DFT results

Na2Li2SeTe [P4mm, no. 99] / vdW-DF3-opt1 / calculated bandgap energy: 2.0 eV
LaYMn2CSi2 [Cm, no. 8] / HSE06 / volume: 17 Å³ per atom
Cs2InF5 [P4/mmm] / vdW-DF2 / volume: 25 Å³ per atom
RaAg2SiSe4 [I222] / PBE0 / calculated bandgap energy: 2.1 eV
monoclinic benzene (C6H6), at p = 0.5 GPa / LDA (remark: doubtful) / m_h* (harmonic average over directions): 2.051 m_0
V6WPd [Pmmm] / PBEsol / DOS near E_F (about ±0.4 eV): 0.869 states/eV per atom / energy per atom referenced to the I4/mmm atomic arrangement: -26.23 meV atom⁻¹
Nb2O5 [P-1] / GW (G₀W₀@HSE06) / calculated E_g (direct): 4.973 eV; vs experiment: Nb2O5 (orthorhombic T-phase, Pbam): band gap 3.42 eV (powder, UV-vis spectroscopy)
Ge3SbO4F3 [P1] / evGW@r²SCAN / calculated bandgap energy: 5.0 eV
In4SSeTe4 [Cm, no. 8] / rVV10 / DOS near E_F (about ±0.2 eV): 0.214 states/eV per atom
CaZrN2 [I-42d, no. 122] / OFR2 / calculated bandgap energy: 2.6 eV
RuFe2ZnC [P4/mmm] / WC / DOS near E_F (about ±0.2 eV): 0.617 states/eV per atom / spin polarisation of the electronic states near the Fermi level: -59.71 % / maximum local spin moment: 1.762 μB
Ti3Mg5 [Pmmm, no. 47] / r²SCAN (remark: doubtful: it includes the strain energy of another functional's geometry) / E_form: 0.1 eV/atom
KHf2Cl6 [P-31m] / LDA / DOS near E_F (about ±0.2 eV): 0.811 states/eV per atom
CrN [I4/mmm, no. 139], -2% strain applied along the [100] axis / TASK / calculated bandgap energy: 0.0 eV
W2SSe2Te [P3m1, no. 156], +1.6% (0001) biaxial strain / evGW0@r²SCAN / calculated E_g (direct): 1.200 eV
ScAuSnS4 [Imma, no. 74] / HISS / volume: 22 Å³ per atom
CaB4O7 [Cmcm], +3.6% biaxial strain in the (001) plane, other dimensions held / PBEsol / electron effective mass: 0.62 m_0
Pt2Ni3Pb4 [P3m1, no. 156], -0.75% (0001) biaxial strain / HSE06 / volume: 19 Å³ per atom
CuSnO2 [C2/m, no. 12], -4.5% biaxial strain in (010), no Poisson relaxation / MACE-MPA-0+D3(BJ) (machine-learned potential) / E_strain: 20.95 meV atom⁻¹ / ⟨σ_∥⟩ (tension positive): -4.754 GPa
δ′-NbN [P63/mmc] / PBEsol+DMFT / max. long-lived d moment (PM state): 0.000 μB / instantaneous d-shell moment (maximum over sites): 1.566 μB / quasiparticle mass enhancement: 1.072
TiNb4 [I4/m, no. 87] / PBEsol / DOS near E_F (about ±0.2 eV): 1.571 states/eV per atom
Al2Fe3Ge [R-3m, no. 166] / AM05+SOC (remark: not the ground state) / DOS near E_F (about ±0.2 eV): 0.518 states/eV per atom / maximum local spin moment: 1.553 μB / max. abs. orbital moment on a single atom: 0.057 μB
stannite Cu2HgSnSe4 [I-42m], -1.2% biaxial strain in the (001) plane / HSE06 / calculated bandgap energy: 0.3 eV; vs experiment: unstrained Cu2HgSnSe4 (stannite, I-42m): band gap 0.17 eV (300 K, direct)
Ga5Al3Se7S [P3m1, no. 156] / N12 / calculated bandgap energy: 0.9 eV